Computed values

At the PBEsol level, PbSiGe2 (No. 115) (P222 order) shows a lattice constant a of 4.203 Å, a lattice constant c of 5.863 Å, a density of 6.102 g/cm³ and a mean distance to the nearest neighbour of 2.509 Å.
At the LDA level, Ni7Al2Ga2 (No. 187) (-2% biaxial strain in the (0001) plane) shows a density of states within about 0.4 eV of the Fermi level of 0.593 states/eV per atom.
According to PBE, MnRu2Co (No. 44) (on the lattice of MnFe2Co) has a mean distance to the nearest neighbour of 2.358 Å and a mean distance from the Ru site to its 8 nearest neighbours of 2.505 Å.
At the PBEsol level, TiNbC2 (No. 123) shows a density of states within about 0.2 eV of the Fermi level of 0.317 states/eV per atom, a mean Fermi velocity of 6.305 10⁵ m/s, a shear modulus (Hill average) of 213.2 GPa, a Young's modulus (Hill average) of 515.7 GPa, an elastic constant C11 of 570.0 GPa and an elastic constant C12 of 194.1 GPa.
According to WC, Fe (No. 225) (remark: doubtful: it includes the strain energy of another functional's geometry) has an energy relative to the bcc structure of 49.48 meV/atom.
At the PBEsol level, half-Heusler ScNiSb (No. 216) shows a shear modulus (Hill average) of 72.70 GPa, a Young's modulus (Hill average) of 180.1 GPa, an elastic constant C11 of 217.4 GPa, an elastic constant C12 of 63.81 GPa and an elastic constant C44 of 70.11 GPa.
According to MACE-MPA-0 (machine-learned potential), Ca2Ni6P5 (No. 139) (-1.5% uniaxial strain along [001]) has a volume of 13.7 Å³ per atom.
At the MACE-MPA-0 (machine-learned potential) level, Li2TaNbO6 (R-3) shows an elastic constant C44 of 105.4 GPa.
At the PBE level, YScAl4N6 (No. 8) (+0.75% biaxial strain in the (001) plane) shows a calculated band gap of 1.38 eV.
At the SevenNet-0 (machine-learned potential) level, Sr2HfPbO6 (No. 123) (remark: without LO-TO splitting) shows a highest zone-center phonon of 765 cm⁻¹.
At the PBEsol level, ZrWC (No. 46) shows a density of states within about 0.2 eV of the Fermi level of 0.462 states/eV per atom.
At the r2SCAN+rVV10 level, V2STe2 (No. 187) shows a spin polarisation near the Fermi level of 63.50 % and a largest spin moment on one atom of 1.986 μB.
According to PBEsol, Sr2TiN2Br2 (No. 139) (at 5 GPa) has a volume of 17.8 Å³ per atom.
According to PET-OMAD-S (machine-learned potential), Na4Au2CS (No. 38) has a formation energy of -0.12 eV per atom.
At the PBEsol level, ordered Hf0.25Zr0.25Ti0.5Si0.5Ge0.5 (No. 6) (-2% biaxial strain in the (100) plane) shows a calculated band gap of 0.00 eV.
At the r2SCAN level, ordered In0.625Al0.25Ga0.125Se (No. 5) (on the lattice of In5Al2GaTe8) shows a calculated band gap of 0.58 eV.
According to PBEsol, ordered Sn1.5Ge0.5SiN4 (No. 6) (-1.5% biaxial strain in the (010) plane) has a lattice constant a of 8.123 Å, a lattice constant b of 3.200 Å, a lattice constant c of 8.179 Å, a density of 5.317 g/cm³, a mean distance to the nearest neighbour of 1.832 Å and a shortest distance from N to its first shell of neighbours of 1.717 Å.
According to PBEsol, shandite-type Rh3Pb2S2 (+2% biaxial strain in the (0001) plane, other dimensions held) has a mean distance to the nearest neighbour of 2.478 Å, a shortest distance from Rh to its first shell of neighbours of 2.316 Å and a longest distance from Rh to its first shell of neighbours of 2.316 Å.
As measured, unstrained LaTa3O9 (Pnma) has a volume of 12.11 Å³/atom (diffraction). According to SevenNet-0 (machine-learned potential), LaTa3O9 (No. 12) (+0.8% uniaxial strain along [001]) has a volume of 14.4 Å³ per atom.
According to PBE+U, MnZn2VF10 (No. 14) has a largest spin moment on one atom of 3.850 μB.
Experimentally, unstrained Ti (P63/mmc) has a volume of 17.66 Å³/atom (diffraction). At the PET-OMAD-S (machine-learned potential) level, Ti (No. 191) (+3% biaxial strain in the (10-10) plane) shows a volume of 17.1 Å³ per atom.
According to PBEsol, Ga2Al4As3Sb3 (No. 8) (+1.5% biaxial strain in the (100) plane, other dimensions held) has an energy relative to the unstrained cell of 4.662 meV/atom and a mean in-plane stress, positive in tension of 1.926 GPa.
At the PW91 level, Hg2BiCl (No. 160) (remark: doubtful: it includes the strain energy of another functional's geometry) shows a formation energy of -0.17 eV per atom.
At the PBEsol level, Pb2Si6CGe7 (No. 156) (at 0.5 GPa) shows a lattice constant a of 3.895 Å, a lattice constant c of 26.42 Å, a density of 5.278 g/cm³, a mean distance to the nearest neighbour of 2.347 Å, a shortest distance from C to its first shell of neighbours of 1.899 Å and a longest distance from C to its first shell of neighbours of 1.899 Å.
At the PET-OMAD-S (machine-learned potential) level, TaTiSi2 (No. 65) (+1.6% biaxial strain in the (010) plane) (remark: without LO-TO splitting) shows a highest zone-center phonon of 358 cm⁻¹.
Measurements on Si0.5Ge0.5 (alloy, amorphous) find an optical gap of 1.45 eV (film, hydrogenated a-Si,Ge:H, about 50 at.% Ge, glow discharge, Tauc plot). According to HSE06@PBE, wurtzite Si0.5Ge0.5 (No. 186) (-0.8% biaxial strain in the (0001) plane) has a calculated band gap of 0.96 eV.
According to PBEsol, ordered YIn0.5Ga0.5O3 (No. 187) has a density of 5.787 g/cm³, a mean distance to the nearest neighbour of 2.057 Å, a lattice constant a of 3.588 Å, a lattice constant c of 11.79 Å and a mean distance from the Y site to its 6 nearest neighbours of 2.283 Å.
At the HSE06 level, Si2C3 (I-4m2) (-1.2% uniaxial strain along [001]) shows a calculated band gap of 2.17 eV.
In the lab, AgInW2O8 (P2/c) shows a band gap of 3.12 eV (nanostructure, UV-vis diffuse reflectance). At the LAK level, AgInW2O8 (No. 13) (-2.4% biaxial strain in the (001) plane) shows a calculated band gap of 2.13 eV.
At the LDA (VWN) level, In2GaTe2Se (No. 71) (+3% uniaxial strain along [010]) shows a density of states within about 0.2 eV of the Fermi level of 0.364 states/eV per atom.
According to PBE+D3(BJ), ordered Hg0.4Zn0.6O (No. 160) (remark: doubtful: it includes the strain energy of another functional's geometry) has a formation energy of -0.88 eV per atom.
According to PBE, ZrSn3S8 (No. 166) (-2% uniaxial strain along [0001]) (remark: doubtful) has a hole mass (harmonic mean over directions) of 0.494 m_e.